In experiments on In2S3 (R-3c), the volume is 21.83 Å³/atom (diffraction). Calculations on In$_2$S$_3$ (#9) with PBEsol yield an atomic volume of 25.4 A^3/atom.